ZrS₃ (zirconium trisulfide) in P2₁/m, monoclinic, -3% uniaxial strain along [010]
functional: GFN1-xTB (tight binding)
remark: doubtful: it relaxed to a cell whose proportions differ from the given one's by over 8%
computed smallest direct gap: 1.115 eV
experiment: unstrained ZrS3 (ZrSe3 type, P21/m): smallest direct gap 2.57 eV (single crystal, E perpendicular to b, optical absorption)

CaLaRu₂Sn₂ in P4mm, tetragonal, +1.5% biaxial strain in the (001) plane
functional: HSE06
density of states within about 0.2 eV of the Fermi level: 0.429 states/eV per atom
energy relative to the unstrained cell: 6.320 meV/atom
mean in-plane stress, positive in tension: 2.789 GPa

PtCu₂Al in P2/m, monoclinic
functional: r2SCAN
formation energy: -0.4 eV/atom

Ti₂MoZn in Fm-3m, cubic
functional: vdW-DF2
remark: without LO-TO splitting
highest zone-center phonon frequency: 221 cm-1

Zr2Ru3PtSi3 in Amm2
functional: HSE06
computed band gap: 0.0 eV

Mg₄Sn₃GeSb₈ in P1, triclinic
functional: r²SCAN+SOC
remark: doubtful: it includes the strain energy of another functional's geometry
formation energy: -0.2 eV/atom

Ba₂SrPbPt₂O₆ in Cm, monoclinic
functional: r2SCAN
density: 8.781 g/cm³
mean distance to the nearest neighbour: 2.208 Å
lattice constant a: 13.69 Å
lattice constant b: 4.009 Å
lattice constant c: 7.570 Å
β of the conventional cell: 106.1 °

SnPbSeTe in P63mc
functional: rVV10
volume: 39 Å³/atom

NaBrF₂ in P6₃/mmc, hexagonal, -0.5% uniaxial strain along [0001]
functional: PBEsol
static dielectric constant: 6

YAu₅ in P4/mmm, tetragonal
functional: PET-OMAD-S (machine-learned potential)
remark: without LO-TO splitting
highest zone-center phonon frequency: 178 cm-1

HfTi₅Mo₂Ga₄ in C2/m, monoclinic, +1.6% biaxial strain in the (001) plane
functional: PBEsol
remark: without LO-TO splitting
highest zone-center phonon frequency: 292 cm-1

Ta5MoSi2 in P-4m2
functional: PBEsol
bulk modulus: 221 GPa

tetragonal platinum(II) sulfide, -1% uniaxial strain along [100]
functional: HSE06
remark: without LO-TO splitting
highest zone-center phonon frequency: 482 cm-1

rhombohedral Bi2Te3 in R-3m, +1.5% uniaxial strain along [11-20]
functional: r²SCAN+D3(BJ)
energy relative to the unstrained cell: 1.214 meV/atom
uniaxial stress, positive in tension: 0.733 GPa

ZrS₂ (zirconium disulfide) in R-3m, rhombohedral, +1% biaxial strain in the (0001) plane
functional: r²SCAN+D3(BJ)
lattice constant a: 3.711 Å
lattice constant c: 52.68 Å
density: 3.696 g/cm³
mean distance to the nearest neighbour: 2.571 Å
shortest distance from S to its first shell of neighbours: 2.571 Å
longest distance from S to its first shell of neighbours: 2.571 Å
experiment: unstrained ZrS2 (P-3m1): density 3.82 g/cm³ (pycnometry)

In₂Ga₂Sb₃As in P3m1, trigonal, -3% biaxial strain in the (0001) plane
functional: r2SCAN
strain normal to the (0001) plane: 1.409 %

LiAgTa₂O₆ in R3, rhombohedral
functional: PBEsol
volume: 11 Å³/atom

MgHg6Se5Te2 in R3m, -2.4% biaxial strain in the (0001) plane
functional: vdW-DF-cx
computed band gap: 0.0 eV

MnGa₂Sn₆ in P-62m, hexagonal
functional: HSE12
remark: not the ground state
density of states within about 0.2 eV of the Fermi level: 0.406 states/eV per atom
largest spin moment on one atom: 4.473 μB

PtSi (platinum silicide) in Cmcm, orthorhombic
functional: optB88-vdW
density of states within about 0.2 eV of the Fermi level: 0.328 states/eV per atom
mean Fermi velocity: 5.258 10⁵ m/s

ZrV₃Co₂ in Fmm2, orthorhombic
functional: r2SCAN
remark: doubtful: the cell and its end members may not have kept one structure
energy of mixing from V2Co and Zr2Co in the I4/mcm structure: 74.47 meV/atom

Cs₂Cd₂SnTe₄ in C2/m, monoclinic, -3% uniaxial strain along [100], other dimensions held
functional: HSE06
computed band gap: 1.7 eV

K4CdAs2 in R-3m
functional: r2SCAN
lattice constant a: 5.786 Å
lattice constant c: 27.85 Å
density: 2.583 g/cm³
mean distance to the nearest neighbour: 2.995 Å
shortest distance from Cd to its first shell of neighbours: 2.486 Å
longest distance from Cd to its first shell of neighbours: 2.486 Å
experiment: a = 5.797, c = 27.724 Å (diffraction)

Mg2ZnCdSe4 in Cm, +3% biaxial strain in the (010) plane, other dimensions held
functional: LDA
energy relative to the unstrained cell: 16.93 meV/atom
mean in-plane stress, positive in tension: 3.367 GPa